{"formula": "HgGa₄P₄Se", "sg": "Cm", "xc": "HISS", "computed largest energy gap near the Fermi level [eV]": 2.195, "computed HOMO-LUMO gap [eV]": 2.195}
{"formula": "AuSnSb", "sg": "R3", "case": "platinum substituting for gold (site 1 of 3), 1/12 substitution", "xc": "r2SCAN+SOC", "density of states N(E) averaged over approximately E_F ± 0.4 eV [states/eV per atom]": 0.450}
{"formula": "MgHf2C", "sg": "R3m", "xc": "HISS", "computed VBM–CBM gap [eV]": 0.0}
{"formula": "Ga₃AlPAs₃(11-20) slab", "sg": "P3m1", "case": "d_slab = 9.9 Å", "xc": "HISS+SOC", "computed minimum vertical band gap [eV]": 2.506}
{"formula": "NbWMoCo₅", "sg": "Amm2", "case": "neutral molybdenum-site vacancy, 32-site supercell, all Δμ = 0 relative to the elemental phases", "xc": "SevenNet-l3i5 (machine-learned potential)", "energy of formation [eV]": 1.3}
{"formula": "HfNb₂B₄(0 1 0) slab", "sg": "Immm", "case": "d_slab = 8.3 Å", "xc": "r2SCAN+SOC", "density of states N(E) averaged over approximately E_F ± 0.2 eV [states/eV per atom]": 0.522}
{"formula": "scheelite-type PbMoO₄", "xc": "DFT-PBEsol", "Hill-averaged shear modulus G_H [GPa]": 26.30, "E_VRH [GPa]": 70.62, "elastic stiffness constant C11 [GPa]": 113.1, "elastic stiffness constant C12 [GPa]": 69.94, "elastic stiffness constant C13 [GPa]": 54.44, "elastic stiffness constant C33 [GPa]": 96.37, "experimental value": "shear modulus 24.45 GPa (298 K, Hill average from single-crystal elastic constants, ultrasonic pulse), Young's modulus 66 GPa, C11 109.2 GPa (single crystal), C12 68 GPa (wulfenite, 298 K), C13 53 GPa (wulfenite, 298 K), C33 92 GPa (ultrasound velocities)"}
{"formula": "NiGeO₃(0001) slab", "sg": "R-3", "case": "d_slab = 18.2 Å", "xc": "rigid-ion Morse (force field)", "surface energy [J m-2]": 1.2}
{"formula": "LaCu₇O₁₂", "sg": "Im-3", "case": "neutral copper-site vacancy (6-fold site), 40-site supercell, all Δμ = 0 relative to the elemental phases", "xc": "DFT-PBEsol", "energy of formation [eV]": 3.7}
{"formula": "Ir₂ZnAl", "case": "(110) slab, roughly 13 Å in thickness, outermost Ir sites occupied by Cu", "xc": "DFT-r2SCAN", "remark": "doubtful", "density of states N(E) averaged over approximately E_F ± 0.2 eV [states/eV per atom]": 0.296}
{"formula": "Cs₂MgSi", "sg": "Cmcm", "xc": "B1WC", "computed VBM–CBM gap [eV]": 0.9}
{"formula": "RbICl(1 0 0) slab", "sg": "P-1", "case": "d_slab = 18.3 Å", "xc": "DFT-HSE06", "computed minimum vertical band gap [eV]": 2.953}
{"formula": "MnSn₄Te₅(1 1 0) slab", "sg": "I4", "case": "d_slab = 20.7 Å", "xc": "DFT-PBEsol", "remark": "not the ground state", "net spin moment [μB/atom]": 0.5}
{"formula": "isoferroplatinum (FePt₃)", "xc": "r2SCAN+rVV10", "remark": "not the ground state", "density of states N(E) averaged over approximately E_F ± 0.4 eV [states/eV per atom]": 0.826, "spin polarization near the Fermi level [%]": -32.94, "maximum atom-resolved spin moment [μ_B]": 3.517, "experimental value": "ordered moment 3.3 μB (for Fe, neutron diffraction)"}
{"formula": "BaZrP2", "sg": "R-3m", "case": "(11-20) surface, 7.8 Å film", "xc": "DFT-HSE06", "remark": "doubtful: it includes the strain energy of another functional's geometry", "surface energy [J m-2]": 0.8}
{"formula": "Rb₂LiIrH₆(11-20) slab", "sg": "P-3m1", "case": "d_slab = 5.9 Å", "xc": "HSEsol+SOC", "remark": "doubtful: it includes the strain energy of another functional's geometry", "surface energy [J m-2]": 0.3}
{"formula": "HfMoGe(1 0 0) slab", "sg": "Pnma", "case": "d_slab = 7.0 Å", "xc": "DFT-r2SCAN", "computed VBM–CBM gap [eV]": 0.0}
{"formula": "CuFeSb(1 0 0) slab", "sg": "P4/nmm", "case": "d_slab = 9.6 Å", "xc": "DFT-PBEsol", "surface energy [J m-2]": 1.3}
{"formula": "MgPt₅Ga", "sg": "P4/mmm", "xc": "DFT-HSE06", "density of states N(E) averaged over approximately E_F ± 0.4 eV [states/eV per atom]": 0.557}
{"formula": "TiGeO₄", "sg": "P2₁2₁2", "case": "antimony substituting for germanium, 1/8 substitution", "xc": "DFT (LDA)", "remark": "doubtful: it includes the strain energy of another functional's geometry", "substitutional energy [eV]": 1.5}
{"formula": "Ra₂GeO₄", "sg": "I4/mmm", "xc": "DFT-r2SCAN", "direction-averaged hole mass m_h (harmonic mean) [m_0]": 1.484}
{"formula": "Pt₅PdCu₄(1 1 0) slab", "sg": "P4/mmm", "case": "d_slab = 7.7 Å", "xc": "DFT-r2SCAN", "average nearest-neighbor distance ⟨d_NN⟩ [Å]": 2.615, "film thickness measured between the outermost atomic centers [Å]": 5.968, "shortest interatomic distance [Å]": 2.584}
{"formula": "Nb2AuC", "sg": "R3m", "case": "(11-20) surface, 6.2 Å film", "xc": "DFT-r2SCAN", "density of states N(E) averaged over approximately E_F ± 0.2 eV [states/eV per atom]": 0.470}
{"formula": "Zr₄NiCu", "sg": "P4/mcc", "xc": "DFT-r2SCAN", "formation energy per atom [eV/atom]": -0.2}
{"formula": "β-PdCu", "case": "beryllium substituting for copper, 1/16 substitution", "xc": "DFT-r2SCAN", "substitutional energy [eV]": -1.1}
{"formula": "ordered LaGa₀.₈Al₀.₂", "sg": "P4/mmm", "xc": "DFT-PBEsol", "density of states N(E) averaged over approximately E_F ± 0.2 eV [states/eV per atom]": 0.602, "Hill-averaged shear modulus G_H [GPa]": 30.50, "E_VRH [GPa]": 77.80, "elastic stiffness constant C11 [GPa]": 80.76, "elastic stiffness constant C12 [GPa]": 46.39, "elastic stiffness constant C13 [GPa]": 46.65}
{"formula": "Cu3SbS4", "sg": "Pmn21", "case": "Be substituting for Cu (site 2 of 2), 1 in 12", "xc": "r2SCAN+SOC", "remark": "doubtful: it includes the strain energy of another functional's geometry", "substitutional energy [eV]": -1.1}
{"formula": "Hf₂Ni₉Sn", "sg": "P4/mmm", "case": "neutral nickel-on-tin antisite defect, 48-atom supercell", "xc": "DFT-PBEsol", "average displacement of first-nearest-neighbor atoms away from the defect site [Å]": -0.078, "largest displacement magnitude among host-lattice atoms [Å]": 0.081}
{"formula": "Sr₈PtBi₅", "sg": "I-4", "case": "neutral bismuth-on-strontium antisite defect (3-fold site), 28-site supercell, all Δμ = 0 relative to the elemental phases", "xc": "DFT-PBEsol", "energy of formation [eV]": 1.5}
{"formula": "MnFePdNi(11-20) slab", "sg": "P3m1", "case": "d_slab = 5.1 Å", "xc": "DFT-PBEsol", "average nearest-neighbor distance ⟨d_NN⟩ [Å]": 2.384, "film thickness measured between the outermost atomic centers [Å]": 4.353, "shortest interatomic distance [Å]": 2.220}
{"formula": "Ta₄Co₃", "sg": "P6/mmm", "case": "neutral tantalum-site vacancy (15-fold site), 28-atom supercell, Co-rich conditions", "xc": "SevenNet-0 (machine-learned potential)", "energy of formation [eV]": 3.2}
{"formula": "NaBiHf₂O₆", "sg": "C2/m", "case": "niobium substituting for hafnium, 1/6 substitution", "xc": "HISS", "remark": "doubtful", "computed largest energy gap near the Fermi level [eV]": 2.761}